Calculated properties

Compound & Symmetry & Case & observed & Theory & Remark & Average volume per atom [Å^3/atom] \\
\hline
Li2CoMn3O8 & R-3m & - & - & PET-OMat-S (machine-learned potential) & - & 10.0 \\
ordered Zr0.2Ti0.8N & I4/m & ε_[100] = -2.4%, uniaxial & - & GFN1-xTB (tight binding) & - & 9.2 \\
potassium telluride & P6_3/mmc & - & K2Te (Fm-3m): volume = 46.50 Å³/atom (diffraction) & PBEsol & - & 36.4 \\
NaZn2Mg2 & I4/mmm & - & - & PET-OMat-S (machine-learned potential) & doubtful: it relaxed to a cell whose proportions differ from the given one's by over 8% & 22.8 \\
Ta2VC3 & P-3m1 & - & - & MACE-MPA-0 (machine-learned potential) & - & 10.5 \\
Ag3Sb & Pmmn & - & volume = 19.03 Å³/atom (diffraction) & PBE & - & 19.9 \\
ordered Mg0.5Zn0.5O & Cm & (001) in-plane biaxial strain of -1% & - & rigid-ion Morse (force field) & - & 11.8 \\
ordered PtGe0.25Si0.75 & Pm & (010) in-plane biaxial strain of +1% & - & PBEsol & - & 15.3 \\
CsCl-type ruthenium monosilicide & Pm-3m & - & - & LDA & - & 12.2 \\
V4OsSb2 & I4/mcm & - & - & PBE & - & 17.4 \\
Y2OTe2 & P-6m2 & -1% uniaxial strain along [0001] & - & r2SCAN & - & 27.6 \\
BiSbO4 & Cmmm & - & BiSbO4 (C2/c): volume = 12.86 Å³/atom (293 K, diffraction) & PET-OMat-S (machine-learned potential) & - & 14.7 \\
IrCo3GeSi3 & R3 & under 2.5 GPa & - & PBEsol & - & 11.5 \\
HfGe3O8 & Cm & - & - & PBEsol & - & 11.9 \\
ordered Ta0.5Nb0.5N & P3m1 & - & - & MACE-MPA-0 (machine-learned potential) & - & 12.8 \\
ZnSnO2 & P4/nmm & - & - & SevenNet-l3i5+D3(BJ) (machine-learned potential) & - & 15.0 \\
HfWO5 & Pmma & - & - & PET-MAD-S 1.6 (machine-learned potential) & - & 12.6 \\
Be5Zr & P6/mmm & - & - & r2SCAN & - & 10.4 \\
Sn4GeSeTe4 & R3m & - & - & PET-OMAD-S (machine-learned potential) & - & 29.0 \\
baddeleyite-type NbNO & - & (001) in-plane biaxial strain of -1.5% & unstrained NbNO (P21/c): volume = 10.65 Å³/atom (diffraction) & PBEsol & - & 10.3 \\
MgGePb2N4 & Aem2 & - & - & optB88-vdW & - & 16.3 \\
GaAlAsSb & P3m1 & - & - & PBE+D4 & - & 25.6 \\
Mo3VS7Se & P3m1 & (0001) in-plane biaxial strain of -1% & - & LDA & doubtful & 16.6 \\
ordered Ga1.5Al0.5O3 & Cm & under 8 GPa & - & PBE & - & 10.2 \\
Ni5Al3 & Cmmm & - & - & EAM (force field) & - & 11.2 \\
Ba2BiTaS6 & Fm-3m & under 2 GPa & - & PBEsol & - & 25.3 \\
Sr2TiSnO6 & P4/mmm & - & - & LDA & - & 12.3 \\
Zr3Ag3Hg2 & Pmm2 & - & - & PBEsol & - & 19.5 \\
monoclinic sodium hydroxide & P2_1/m & (001) in-plane biaxial strain of -1% & unstrained NaOH (P21/m): volume = 10.98 Å³/atom (diffraction) & PBEsol & - & 10.2 \\
ordered Si0.5Sn0.5 & Imm2 & (001) in-plane biaxial strain of +2.4% & - & PBE & - & 28.6 \\
WMo3S3Se5 & P3m1 & - & - & PBE+D3(BJ) & - & 18.8 \\
Cu2InAlO4 & R-3m & - & - & PBEsol & - & 11.7 \\